First-principles data

At the HSE06+D3(BJ) level, Sc₂Si₄O₁₁ [P1̄, no. 2] (P = 6 GPa) shows a computed smallest direct gap of 5.944 eV.
According to HSE06, SrY₂Se₄ [P2/m, no. 10] has a computed smallest direct gap of 2.110 eV, a shear modulus (Hill average) of 27.42 GPa, a Young's modulus (Hill average) of 67.59 GPa, a Poisson's ratio (Hill average) of 0.232, a longitudinal speed of sound in a polycrystal of 4.157 km/s and a transverse speed of sound in a polycrystal of 2.455 km/s.
According to HSE12, Cs2NaLi2Br5 [P1] has a computed smallest direct gap of 5.790 eV.
At the DD-RSH-CAM level, C₄O₂Se₄ [P2₁/c, no. 14] (biaxially strained by -0.75% in the (010) plane) shows a computed smallest direct gap of 4.625 eV.
At the GW (G0W0 from r2SCAN) level, HgInBr₄ [P1̄, no. 2] shows a computed smallest direct gap of 4.196 eV.
At the HSE06 level, BaCu₂GeS₄ [I4̄2m, no. 121] shows a computed smallest direct gap of 2.071 eV and a median energy of the optical transitions of 6.965 eV. Experiment gives BaCu2GeS4 (P3121) a band gap of 2.47 eV (powder).
At the HSEsol level, Fr4K2ICl5 [P-3m1] shows a computed smallest direct gap of 4.283 eV.
According to HSE06+D3, n-butane (C₄H₁₀) (biaxially strained by -3.6% in the (001) plane) has a computed smallest direct gap of 8.508 eV.
At the LDA level, Sr₂Ca₂Sb₂S [I4/mmm, no. 139] shows a computed smallest direct gap of 1.068 eV.
At the HSE06 level, Al4InGaP4As2 [Cm] (+3% uniaxial strain along [001]) shows a computed smallest direct gap of 2.323 eV.
According to HSE06, KLuO₂ [P6₃/mmc, no. 194] (P = 5 GPa) has a computed smallest direct gap of 5.719 eV.
According to evGW@r2SCAN, BaZrO₃ [I4/mcm, no. 140] (+4.5% shear deformation between [100] and [001]) has a computed smallest direct gap of 5.362 eV and a median energy of the optical transitions of 10.63 eV. When unstrained BaZrO3 (cubic perovskite, Pm-3m) is measured, the smallest direct gap is 5.3 eV (Γ-Γ).
At the MS0 level, MgIn₂SiN₄ [I4̄2m, no. 121] (biaxially strained by +0.8% in the (001) plane) shows a computed smallest direct gap of 1.774 eV.
At the HSE06 level, In₄Al₂P₅As [P3m1, no. 156] shows a computed smallest direct gap of 1.555 eV.
According to GW (G0W0 from r2SCAN), In₂O₃ [C2/m, no. 12] (biaxially strained by +3% in the (001) plane) has a computed smallest direct gap of 1.793 eV. Measurements on unstrained In2O3 (Ia-3) find an optical gap of 3.7 eV (roughly, the onset of strong absorption, above a weak onset, at an unstated temperature).
According to GW (G0W0 from r2SCAN), MgC₂ [P4₂/mnm, no. 136] ((110)-plane biaxial strain: +1.5%, cell clamped out of plane) has a computed smallest direct gap of 5.141 eV.
According to PBEsol, RbTaO3 [Pm-3m] (on the lattice of KTaO3) has a computed smallest direct gap of 2.496 eV.
At the HSE06 level, cubic perovskite PbSnO₃ shows a computed smallest direct gap of 3.754 eV. In the lab, PbSnO3 (Fd-3m) shows a band gap of 2.8 eV (powder, UV-vis diffuse reflectance).
According to HSE06, LiAlSe2 [I4/mcm] has a computed smallest direct gap of 3.747 eV. When LiAlSe2 (Pna21) is measured, the band gap is 3.6 eV (powder, optical band gap).
At the vdW-DF2 level, GeC₂N₄ [Pn3̄m, no. 224] shows a computed smallest direct gap of 3.776 eV.
According to GW (G0W0 from r2SCAN), LiAgBi2Se4 [P2/m] has a computed smallest direct gap of 1.415 eV.
At the HSE06 level, orthorhombic perovskite BiInO₃ [Pna2₁, no. 33] (biaxially strained by +1.5% in the (100) plane) shows a computed smallest direct gap of 4.305 eV and a median energy of the optical transitions of 7.316 eV.
At the rVV10 level, C26H16O2 [P21/c] (+2% biaxial strain in the (010) plane) shows a computed smallest direct gap of 1.786 eV.
According to HSE06, AuIn3P2Te2 [P-4m2] has a computed smallest direct gap of 0.254 eV.
According to RS-DDH, C₂N₂S [Pbca, no. 61] (biaxially strained by +1% in the (100) plane) has a computed smallest direct gap of 6.607 eV.
At the HSE06 level, wurtzite InSb (ε_[0001] = +2.4%, uniaxial) shows a computed smallest direct gap of 0.192 eV. Experimentally, unstrained InSb (zincblende, F-43m) has a band gap of 0.18 eV (298 K).
According to HSE06+D3(BJ), C₆H₆N₂OS₂ [P2₁, no. 4] has a computed smallest direct gap of 2.787 eV.
At the TASK level, AlB₄N₅ [I4̄, no. 82] (ε_[001] = +3%, uniaxial) shows a computed smallest direct gap of 5.509 eV.
According to HSE06, trirutile-type Li₂TiF₆ has a computed smallest direct gap of 6.768 eV.
According to AM05+U+SOC, LaSiO [R-3m] has a computed smallest direct gap of 0.809 eV.
At the LDA level, cubic LaAlO₃ [Pm3̄m, no. 221] shows a computed smallest direct gap of 3.528 eV. In the lab, LaAlO3 (perovskite, R-3c) shows a band gap of 5.6 eV.
At the TASK level, RhC6N6H3 [P-31m] (-1.2% biaxial strain in the (0001) plane) shows a computed smallest direct gap of 5.907 eV.